- La2CoNiTe6 (space group R-3): DFT (PBE) volume 26.4 Å³/atom
- Nb6AsP5 (space group Imm2), uniaxial strain ε = +0.8% along [010]: DFT (PBEsol) volume 15.8 Å³/atom
- FeCoSi4 (space group P4/mmm): r2SCAN meta-GGA volume 12.6 Å³/atom
- InBiNi2O6 (space group R3): r2SCAN meta-GGA volume 10.8 Å³/atom
- In2GaP3 (space group Imm2): DFT-LDA volume 23.1 Å³/atom
- Pb3SnSTe3 (space group P4/mmm), +0.5% biaxial strain in the (001) plane: SevenNet-l3i5 (machine-learned potential) volume 33.1 Å³/atom
- Fe4As (space group Pm-3m): DFT-LDA volume 14.9 Å³/atom
- wolfram (space group Fm-3m): WC volume 16.1 Å³/atom; vs expt.: W (Im-3m): volume 15.85 Å³/atom (298 K, diffraction)
- CoAgC2 (space group Amm2): MACE-MPA-0 (machine-learned potential) volume 10.7 Å³/atom
- FeSi-type PtGa: LAK volume 15.4 Å³/atom
- Hg4S3Se (space group Pm): DFT (PBEsol) volume 26.4 Å³/atom
- YSc2In2N5 (space group Imm2), under biaxial strain of +2% in the (001) plane: MACE-MPA-0 (machine-learned potential) volume 13.1 Å³/atom
- Si5Ge3 (space group P-43m): DFT (PBE) volume 21.7 Å³/atom
- NaZn2Ge2 (space group I4/mmm), +1% uniaxial strain along [001]: MACE-MPA-0 (machine-learned potential) volume 19.9 Å³/atom
- CSi2 (space group P3m1): DFT (PBE) volume 12.9 Å³/atom
- cubic perovskite caesium tin iodide: DFT (PBEsol) volume 46.7 Å³/atom; vs expt.: CsSnI3 (Pnma): volume 43.59 Å³/atom (300 K, diffraction)